[GFN1-xTB (tight binding)] 3R-niobium(IV) sulfide (remark: doubtful: it relaxed to a cell whose proportions differ from the given one's by over 8%): DOS within ~0.4 eV of E_F = 0.992 states/eV per atom, highest Gamma-point phonon wavenumber of the calculated cell = 341.4 cm^-1
[SG4] tetragonal V4Ru6ZnIn [#139]: DOS within ~0.4 eV of E_F = 0.813 states/eV per atom, V2Ru3Zn–V2Ru3In mixing energy (P4/mmm endmembers as reference) = 2.782 meV per atom
[AM05] Ti2MoNi [Cmmm]: DOS within ~0.4 eV of E_F = 0.922 states/eV per atom
[r2SCAN] orthorhombic YHf2Ir2 [#69]: DOS within ~0.4 eV of E_F = 0.754 states/eV per atom, highest Gamma-point phonon wavenumber of the calculated cell = 200.4 cm^-1
[HSE06] orthorhombic Zr3Ti3Mn2CoPd3 [#35]: DOS within ~0.4 eV of E_F = 0.573 states/eV per atom, ZrTiCoPd–ZrTiMnPd mixing energy (P4mm endmembers as reference) = 11.01 meV per atom
[HSE06] HfV2Al3In [Fmm2]: DOS within ~0.4 eV of E_F = 0.381 states/eV per atom, arithmetic mean of the Voigt and Reuss shear moduli = 81.72 GPa, polycrystalline Young's modulus (Hill) = 204.1 GPa, highest Gamma-point phonon wavenumber of the calculated cell = 383.9 cm^-1, HfV2In4–HfV2Al4 mixing energy (I4/mmm endmembers as reference) = 24.98 meV per atom, isotropic Poisson ratio (VRH) = 0.249
[BEEF-vdW] tetragonal TiTaO4 [#109]: DOS within ~0.4 eV of E_F = 0.440 states/eV per atom, electron spin polarization in an energy window around E_F = 74.25 %, largest atomic spin magnetic moment = 0.733 Bohr magnetons
[PBEsol] HfWTiN3 [P-3m1]: DOS within ~0.4 eV of E_F = 0.444 states/eV per atom, arithmetic mean of the Voigt and Reuss shear moduli = 137.5 GPa, polycrystalline Young's modulus (Hill) = 360.3 GPa, single-crystal elastic constant C11 = 475.7 GPa, single-crystal elastic constant C12 = 201.3 GPa, single-crystal elastic constant C13 = 262.3 GPa
[LDA] tetragonal MgZn3Zr4Rh4 [#107]: DOS within ~0.4 eV of E_F = 0.641 states/eV per atom
[r2SCAN] monoclinic NiPt [#12]: DOS within ~0.4 eV of E_F = 0.690 states/eV per atom, electron spin polarization in an energy window around E_F = -49.75 %, largest atomic spin magnetic moment = 0.996 Bohr magnetons [expt.: Ni0.5Pt0.5 (alloy, Fm-3m): ordered moment = 0.28 μB (for Ni, magnetic diffuse neutron scattering)]
[r2SCAN] monoclinic Hf3MoSi2 [#10] (remark: doubtful: the average over energy may be far from the value at the Fermi level itself, and can even change the other way): DOS within ~0.4 eV of E_F = 0.550 states/eV per atom
[r²SCAN+SOC] tetragonal Ta2VC3 [#129]: DOS within ~0.4 eV of E_F = 0.406 states/eV per atom
[r2SCAN] monoclinic In4AlAs2NSb2 [#8]: DOS within ~0.4 eV of E_F = 0.082 states/eV per atom
[PBEsol] BaSrLa2Pt8 [Immm]: DOS within ~0.4 eV of E_F = 0.653 states/eV per atom, arithmetic mean of the Voigt and Reuss shear moduli = 25.33 GPa, polycrystalline Young's modulus (Hill) = 70.01 GPa, isotropic Poisson ratio (VRH) = 0.382, aggregate compressional wave velocity V_P = 3.293 km s⁻¹, transverse elastic wave velocity in the polycrystal = 1.439 km s⁻¹
[PBEsol] Ca2N2Se [C2/c]: DOS within ~0.4 eV of E_F = 0.559 states/eV per atom, arithmetic mean of the Voigt and Reuss shear moduli = 16.82 GPa, polycrystalline Young's modulus (Hill) = 44.21 GPa, highest Gamma-point phonon wavenumber of the calculated cell = 1567 cm^-1, isotropic Poisson ratio (VRH) = 0.315, aggregate compressional wave velocity V_P = 4.238 km s⁻¹
[MS2] cubic LaPdIn2 [#225]: DOS within ~0.4 eV of E_F = 0.485 states/eV per atom
[PBEsol] YAg2GaSi [Cmcm]: DOS within ~0.4 eV of E_F = 0.338 states/eV per atom, highest Gamma-point phonon wavenumber of the calculated cell = 387.0 cm^-1
[rev-vdW-DF2] tetragonal Fe3N2 [#139], +1.5% axial strain in the [100] direction (remark: not the ground state): DOS within ~0.4 eV of E_F = 1.192 states/eV per atom, largest atomic spin magnetic moment = 2.465 Bohr magnetons
[r2SCAN] rhombohedral MgHgIrCu3 [#160]: DOS within ~0.4 eV of E_F = 0.402 states/eV per atom, highest Gamma-point phonon wavenumber of the calculated cell = 311.5 cm^-1, Mg2IrCu3–Hg2IrCu3 mixing energy (R-3m endmembers as reference) = -35.23 meV per atom
[PBEsol] CMo2 [P-3m1]: DOS within ~0.4 eV of E_F = 0.504 states/eV per atom
[HSE12s] Ca2ScAg3 [P4/mmm]: DOS within ~0.4 eV of E_F = 0.620 states/eV per atom
[HISS] orthorhombic ZrAgIn [#63]: DOS within ~0.4 eV of E_F = 0.530 states/eV per atom
[r2SCAN] TaVCu6Zn4 [I4/mmm]: DOS within ~0.4 eV of E_F = 0.473 states/eV per atom
[HSE06] cubic Zn3Al [#221]: DOS within ~0.4 eV of E_F = 0.262 states/eV per atom, highest Gamma-point phonon wavenumber of the calculated cell = 253.7 cm^-1
[r²SCAN+rVV10] monoclinic Hf2SnPtSe8 [#10], +2.4% uniaxial deformation along [100], cell otherwise fixed: DOS within ~0.4 eV of E_F = 0.220 states/eV per atom, elastic strain energy = 4.059 meV per atom, σ (uniaxial, tension positive) = 2.214 GPa
[r2SCAN] AgAl5 [C2/m]: DOS within ~0.4 eV of E_F = 0.357 states/eV per atom
[LDA] cubic cadmium monoxide [#225]: DOS within ~0.4 eV of E_F = 0.284 states/eV per atom, highest Gamma-point phonon wavenumber of the calculated cell = 449.5 cm^-1
[HSE06] cubic HfIr3 [#221]: DOS within ~0.4 eV of E_F = 0.509 states/eV per atom
[PBEsol] tetragonal Pt8NiAu [#83]: DOS within ~0.4 eV of E_F = 1.399 states/eV per atom, electron spin polarization in an energy window around E_F = -13.51 %, arithmetic mean of the Voigt and Reuss shear moduli = 65.78 GPa, polycrystalline Young's modulus (Hill) = 182.2 GPa, highest Gamma-point phonon wavenumber of the calculated cell = 194.7 cm^-1, largest atomic spin magnetic moment = 0.688 Bohr magnetons
[HSE06] Co4Al5Si3 [P-43m]: DOS within ~0.4 eV of E_F = 0.417 states/eV per atom
[LDA] orthorhombic NbFeNiIn [#44]: DOS within ~0.4 eV of E_F = 0.901 states/eV per atom, electron spin polarization in an energy window around E_F = -8.35 %, largest atomic spin magnetic moment = 1.199 Bohr magnetons
[LAK] triclinic Pt3Se6S2 [#1]: DOS within ~0.4 eV of E_F = 0.406 states/eV per atom